titanium orthosilicate (P2), (100)-plane biaxial strain: +1.5%; PBEsol+U; calculated band-gap energy: 4.26 eV
As2Te3 (C2/m); PBE+D3(BJ); atomic volume: 27.2 Å³/atom [observed: volume = 28.47 Å³/atom (diffraction)]
Na2Sr2CS (P-6); SevenNet-l3i5+D3(BJ) (machine-learned potential); bulk modulus B0: 46 GPa
GeSi2N4 (P21/m), under 5 GPa pressure; vdW-DF-C09; average electron effective mass: 0.48 m₀
Ge2As2STe4 (Cm); r2SCAN (remark: doubtful: the gap is so narrow that the bands may be inverted); hole eff. mass (directional harmonic avg.): 0.187 m₀
PdPtGe (Pm), (010)-plane biaxial strain: -1.6%; PBE; density of electronic states g(E) within roughly 0.2 eV on either side of the Fermi level: 0.243 states/eV per atom; elastic strain energy: 2.528 meV atom⁻¹; average in-plane normal stress (+ tensile, − compressive): -1.805 GPa
Ga5N4Sb (I-4m2); PET-OMAD-S (machine-learned potential); ΔHf: -0.33 eV atom⁻¹
antiperovskite Ca3PbO, uniaxial strain ∥ [110]: -1%; AM05; elastic strain energy: 0.788 meV atom⁻¹; σ_uniaxial (tensile > 0): -1.158 GPa
ordered Si0.5Ge0.5C (P-6m2), (10-10)-plane biaxial strain: -0.75%; rev-vdW-DF2; lowest zone-center optical phonon frequency (negative if imaginary): 47.25 cm^-1
quicksilver (P6/mmm), uniaxial strain ∥ [0001]: -0.8%; PBE; elastic strain energy: 0.179 meV atom⁻¹; σ_uniaxial (tensile > 0): -0.171 GPa
HfSnS4 (Pc); GW (G0W0@PBE); calculated Eg (direct): 1.066 eV
GeFe2O4 (Fd-3m), no spin; PBE (remark: doubtful: it includes the strain energy of another functional's geometry); ΔE relative to the FM-initialized calculation: 746.1 meV per Fe atom